Simulation summary

grumiplucite (Bi$_2$HgS$_4$) (C2/m) by r²SCAN+rVV10 → volume 25.3 Å³ per atom; vs experiment: volume 25.32 Å³/atom (diffraction)